According to RPBE, ScBi<sub>2</sub>AlO<sub>6</sub> (R3) (remark: doubtful: it includes the strain energy of another functional's geometry) has a formation enthalpy of -2.03 eV/atom. At the RPBE level, TiPtSi<sub>4</sub> (Amm2) (remark: doubtful: it includes the strain energy of another functional's geometry) shows a formation enthalpy of -0.18 eV/atom. At the PBE level, RbAu<sub>5</sub> (P6/mmm) shows a formation enthalpy of -0.20 eV/atom. At the LDA level, Ge<sub>2</sub>SbGaTe<sub>5</sub> (P3m1) (remark: doubtful: it includes the strain energy of another functional's geometry) shows a formation enthalpy of -0.10 eV/atom. At the PBE level, potassium peroxide (KO) (P-62m) shows a formation enthalpy of -1.04 eV/atom. Measurements on K2O2 (Cmce) find a formation enthalpy of -494.1 kJ/mol (298.15 K). According to optB88-vdW, AuGaSeTe (R3m) has a formation enthalpy of -0.06 eV/atom. At the PBE level, Pt<sub>2</sub>Co<sub>21</sub>B<sub>6</sub> (Fm-3m) shows a formation enthalpy of -0.16 eV/atom. At the r2SCAN+rVV10 level, BN (F-43m) (remark: doubtful: it includes the strain energy of another functional's geometry) shows a formation enthalpy of -1.43 eV/atom. In the lab, BN (F-43m) shows a formation enthalpy of -266.9 kJ/mol (powder, 298.15 K, fluorine bomb calorimetry). According to LDA, SbTaS4 (Cm) has a formation enthalpy of -0.67 eV/atom. At the PBE level, CaLaAlO<sub>4</sub> (I4mm) shows a formation enthalpy of -3.16 eV/atom. According to PBEsol, SnSi<sub>6</sub>C<sub>3</sub> (Cm) has a formation enthalpy of 0.40 eV/atom. At the vdW-DF-C09 level, ordered Sn<sub>0.875</sub>Ge<sub>0.125</sub>O (Cm) (remark: doubtful: it relaxed to a cell whose proportions differ from the given one's by over 8%) shows a formation enthalpy of -1.40 eV/atom. According to PET-OMAD-S (machine-learned potential), TaTiN (P31m) has a formation enthalpy of -1.33 eV/atom. At the PET-MAD-S 1.6 (machine-learned potential) level, In<sub>2</sub>AlSb<sub>3</sub> (I-4m2) shows a formation enthalpy of -0.24 eV/atom. At the PBE+U level, CaGeCrO<sub>4</sub> (Pnma) shows a formation enthalpy of -2.51 eV/atom. According to r2SCAN, W2MoO9 (Cmmm) (remark: doubtful: it includes the strain energy of another functional's geometry) has a formation enthalpy of -2.15 eV/atom. At the vdW-DF-cx level, ordered CoGe<sub>0.5</sub>Si<sub>0.5</sub> (P2<sub>1</sub>) (remark: doubtful: it includes the strain energy of another functional's geometry) shows a formation enthalpy of -0.42 eV/atom. According to r2SCAN, chalcopyrite cadmium tin arsenide (remark: doubtful: it includes the strain energy of another functional's geometry) has a formation enthalpy of -0.20 eV/atom. Measurements on it find a formation enthalpy of -60.7 kJ/mol, or -0.157 eV/atom. At the LDA level, PbGe<sub>15</sub> (P3m1) shows a formation enthalpy of 0.06 eV/atom. According to PBE+U, MnZn<sub>7</sub>Ge<sub>4</sub>O<sub>16</sub> (P-1) has a formation enthalpy of -1.92 eV/atom. According to PET-OMat-S (machine-learned potential), Co3Ni2Ge2Si3 (Cmmm) (remark: doubtful: it includes the strain energy of another functional's geometry) has a formation enthalpy of -0.29 eV/atom. According to PBEsol, CuTaRuCo<sub>5</sub> (Pmm2) has a formation enthalpy of 0.03 eV/atom. At the PBE level, InNbO4 (Cmmm) shows a formation enthalpy of -2.18 eV/atom. At the PBE level, Rb<sub>2</sub>As<sub>3</sub> (Fmmm) shows a formation enthalpy of -0.43 eV/atom. At the WC level, ZrCoP (F-43m) shows a formation enthalpy of -1.07 eV/atom. According to PBEsol, ThCr2Si2-type LaCo<sub>2</sub>P<sub>2</sub> has a formation enthalpy of -1.08 eV/atom. According to PBE+D3(BJ), ReMoS2Se2 (P3m1) has a formation enthalpy of -0.54 eV/atom. At the PBE+rVV10L level, NbAg (Pmma) (remark: doubtful: it includes the strain energy of another functional's geometry) shows a formation enthalpy of 0.26 eV/atom. According to PBEsol, Sr2SnRuO6 (I4/m) has a formation enthalpy of -2.04 eV/atom. According to WC, TaZr<sub>2</sub>P<sub>3</sub> (I4/mmm) (remark: doubtful: it includes the strain energy of another functional's geometry) has a formation enthalpy of -1.13 eV/atom. At the WC level, NbRe<sub>3</sub> (Cmmm) shows a formation enthalpy of 0.09 eV/atom. At the LDA level, GaAl<sub>2</sub>BP<sub>4</sub> (Cm) (remark: doubtful: it includes the strain energy of another functional's geometry) shows a formation enthalpy of -0.20 eV/atom.